DFT results

Compound	Space group	System	measured	Theory	Remark	Result
Mg4ZnO5	Immm	-	-	LDA	-	bulk modulus 182 GPa
(1 1 0)-oriented rock salt ScP surface	Fm-3m	5.6 Å film	-	PBEsol	-	work function 4.27 eV
ilmenite LiNbO₃	-	neutral niobium vacancy, 40-atom cell, from the pure elements	-	PBE	-	formation energy 15.87 eV
hexagonal Lu₂O₃	-	lead atom occupying a lutetium lattice site, under -1.5% of biaxial strain in the (0001) plane, 1 in 12	-	PBEsol	-	substitution energy 7.26 eV
ordered Zr₀.₅Ti₀.₅Se₂	P2/m	neutral zirconium self-interstitial, under +2.4% of biaxial strain in the (100) plane, 24-atom cell	-	PBE+D3(BJ)	-	density of states within about 0.4 eV of the Fermi level 0.465 states/eV per atom
Hf3TiC2N2	P4mm	-	-	PBE	-	bulk modulus 245 GPa
Zn3SeTe2	Imm2	-	-	Stillinger-Weber (force field)	-	bulk modulus 69 GPa
ordered Si₀.₅Ge₀.₃₇₅Sn₀.₁₂₅	P3m1	neutral silicon vacancy (next to 1 Ge and 3 Si), 32-atom cell	-	LAK	-	density of states within about 0.4 eV of the Fermi level 0.151 states/eV per atom
Sr₂ZrTiO₆	I4/m	-	-	PBEsol	-	lattice constant a 5.610 Å; lattice constant c 8.077 Å; density 5.361 g/cm³; mean distance to the nearest neighbour 2.096 Å; shortest distance between two atoms 1.958 Å
cubic CaTiO3	Pm-3m	-	CaTiO3 (Pnma): volume 11.17 Å³/atom (diffraction)	PBE	-	volume 11.7 Å³/atom
(1 1 0)-oriented Sr₂InPO₆ surface	Fm-3m	5.4 Å film	-	PBEsol	-	electron affinity 2.74 eV
hcp Ag	P6₃/mmc	-	-	WC	-	density of states within about 0.2 eV of the Fermi level 0.289 states/eV per atom; mean Fermi velocity 12.99 10⁵ m/s
SnGeSe2	Pmc21	sheet, 4 layers	-	HSE06@PBE	doubtful: the step to a band edge, which was taken from another method's bands, may not hold here	calculated smallest direct gap 0.713 eV
Ti₂GeO₆	C2	-	-	LDA	doubtful	electron effective mass 1.83 m_e
(11-20)-oriented ordered PbS₀.₆Te₀.₄ surface	R-3m	8.6 Å film	-	PBE	-	calculated smallest direct gap 1.179 eV
(10-10)-oriented Ga₃Al₃As₂PSb₃ surface	P31m	18.8 Å film	-	PBE+D3	-	calculated smallest direct gap 0.809 eV
Cd₅HgS₃Se₃	Pm	-	-	revPBE+D3(BJ)	-	formation energy -0.54 eV/atom
2H-WS₂	P6₃/mmc	neutral sulfur self-interstitial, 24-atom cell, W-rich	-	optB88-vdW	doubtful: it includes the strain energy of another functional's geometry	formation energy 4.70 eV
MoReS₂Se₂	P1	neutral sulfur self-interstitial, 24-atom cell	-	r2SCAN	doubtful: the cells may differ in a second way, such as a distortion that only some of them made, so their differences needn't come from the stated change	density of states within about 0.4 eV of the Fermi level 0.288 states/eV per atom
TiTaCoAl₃	Amm2	-	-	LDA	-	magnetic moment 0.00 μB/atom
HfPtTe₄	C2/m	-	-	LDA	-	volume 26.9 Å³/atom
YGaAlN₃	Cm	zirconium atom occupying an yttrium lattice site (site 1 of 2), 25% Zr	-	PBE	-	calculated widest gap near the Fermi level 2.121 eV; calculated gap between filled and empty levels 0.000 eV
Ga₄AsPSb₂	Pm	selenium atom occupying a phosphorus lattice site, 1 in 4	-	MACE-MPA-0+D3(BJ) (machine-learned potential)	-	substitution energy -0.08 eV
RbKSeBr₃Cl₃	R3m	-	-	r²SCAN+D3(BJ)	doubtful: the cell and its end members may not have kept one structure	energy of mixing from K2SeBr3Cl3 and Rb2SeBr3Cl3 in the R-3m structure 0.750 meV/atom